Measurements on CaSiO3 (Pm-3m) find a bulk modulus of 236 GPa (perovskite, X-ray diffraction compression).
Task: estimate the r2SCAN result for cubic CaSiO3 perovskite (Pm-3m).
Answer: bulk modulus 244 GPa

Task: estimate the MACE-MPA-0 (machine-learned potential) result for the magnesium zinc hafnium oxide MgZnHf2O6 (R3, no. 146).
Answer: bulk modulus 149 GPa

Task: estimate the PBEsol result for K4SnP2 (R-3m).
Answer: bulk modulus 16 GPa

Q: What does SevenNet-0 (machine-learned potential) give for the aluminum zirconium tantalum carbide AlZrTaC3 (C2/c, no. 15)?
A: The bulk modulus is 229 GPa.

Task: estimate the CHGNet 0.3.0 (machine-learned potential) result for Fe3Sn intermetallic (Pm-3m, no. 221).
Answer: bulk modulus 107 GPa

Task: estimate the PBE result for GaTaC2 (P63mc).
Answer: bulk modulus 156 GPa

Task: estimate the LDA result for B2 VRu.
Answer: bulk modulus 293 GPa

Task: estimate the PBE result for the barium titanium tin oxide Ba2TiSnO6 (P4/mmm, no. 123).
Answer: bulk modulus 148 GPa

Q: What does PET-OMat-S (machine-learned potential) give for ZrTaNbVC4 (R3m, no. 160)?
A: The bulk modulus is 264 GPa.

In the lab, GeO2 (P3221) shows a bulk modulus of 30.5 GPa (quartz).
Q: What does PBE give for quartz-type GeO2?
A: The bulk modulus is 38 GPa.

In the lab, Fe (Im-3m) shows a bulk modulus of 168 GPa (293 K).
Q: What does rVV10 give for Fe (Fm-3m) (remark: doubtful)?
A: The bulk modulus is 290 GPa.

Task: estimate the SevenNet-0 (machine-learned potential) result for the sodium tantalum oxide Na4TaO4 (I4/m, no. 87).
Answer: bulk modulus 41 GPa

Q: What does PET-OMAD-S (machine-learned potential) give for LiLaGeP2 (Pmmm, no. 47)?
A: The bulk modulus is 62 GPa.

Q: What does SevenNet-0+D3(BJ) (machine-learned potential) give for InSb3Se2Te4 (R3m, no. 160)?
A: The bulk modulus is 43 GPa.

Task: estimate the PET-OMAD-S (machine-learned potential) result for CsPbClBr2 (P4/mmm, no. 123).
Answer: bulk modulus 22 GPa

Q: What does PET-OMat-S (machine-learned potential) give for Lu2CoAl8 intermetallic (P4/mmm, no. 123)?
A: The bulk modulus is 88 GPa.

Task: estimate the MACE-MPA-0 (machine-learned potential) result for LaSbRu2O6 (R3).
Answer: bulk modulus 135 GPa

In the lab, TiN (Fm-3m) shows a bulk modulus of 270 GPa (polycrystal, 298 K).
Q: What does PBEsol give for rock-salt TiN (Fm-3m)?
A: The bulk modulus is 301 GPa.

Task: estimate the PBEsol result for AlGaB2As4 (P-42m).
Answer: bulk modulus 96 GPa

Task: estimate the MACE-MPA-0 (machine-learned potential) result for Hg2STe (R3m, no. 160).
Answer: bulk modulus 39 GPa

Experimentally, BaTiO3 (R3m) has a bulk modulus of 124 GPa (rhombohedral perovskite, 175 K, high-pressure neutron powder diffraction).
Q: What does PBE give for rhombohedral BaTiO3?
A: The bulk modulus is 95 GPa.

Q: What does Stillinger-Weber (force field) give for Cd4HgSe2Te3 (Imm2, no. 44)?
A: The bulk modulus is 46 GPa.

In the lab, TiAl (γ, P4/mmm) shows a bulk modulus of 111 GPa.
Task: estimate the PET-MAD-S 1.6 (machine-learned potential) result for γ-TiAl (P4/mmm, no. 123).
Answer: bulk modulus 114 GPa

Q: What does PET-OMat-S (machine-learned potential) give for W2GeSi3 (P2/m)?
A: The bulk modulus is 201 GPa.